compound & symmetry & measured & method & remark & result \\
\hline
trigonal Bi$_{2}$CN$_{2}$O$_{2}$ & No. 164 & - & HSE & doubtful & mean electron effective mass 0.65 m_e \\
D022 titanium trialuminide & No. 139 & Debye temperature = 681 K (single crystal, 295 K, from elastic constants, ultrasonic velocities) & r²SCAN & - & elastic Debye temperature 696.5 K \\
HgMg4S3Se2 & Imm2 & - & r²SCAN & - & volume 24.7 Å³/atom \\
tetragonal Hg$_{8}$Ag & No. 139 & - & PET-OMAD-S (machine-learned potential) & doubtful: it relaxed to a cell whose proportions differ from the given one's by over 8% & formation energy 0.03 eV/atom \\
Lu5N3O3 & Pmm2 & - & GGA-PBEsol & - & formation energy -2.31 eV/atom \\
tetragonal diplatinum silicide & No. 139 & - & GGA-PBEsol & - & theoretical band gap 0.00 eV \\
tetragonal yttrium oxytelluride & No. 139 & - & EV93 & - & mean electronic relative permittivity 6.967; long-wavelength refractive index (mean over directions) 2.640; birefringence (extraordinary less ordinary index) -0.392 \\
orthorhombic CrCo & No. 62 & - & PET-MAD-S 1.6 (machine-learned potential) & - & volume 10.6 Å³/atom \\
tetragonal HfZr$_{2}$Ag$_{3}$ & No. 139 & - & r²SCAN & - & density 9.743 g/cm³; mean distance to the nearest neighbour 3.004 Å; lattice constant a 4.255 Å; lattice constant c 25.78 Å; mean distance from the Ag site to its 8 nearest neighbours 3.009 Å \\
BaSrCr4O8 & P-31m & - & DFT-LDA & - & net magnetic moment 0.86 μB/atom \\
tetragonal In$_{4}$C$_{2}$SSe & No. 82 & - & SOGGA & - & theoretical band gap 0.51 eV \\
monoclinic LaIn$_{2}$BiSe$_{4}$ & No. 10 & - & PBE0 & - & theoretical band gap 1.01 eV \\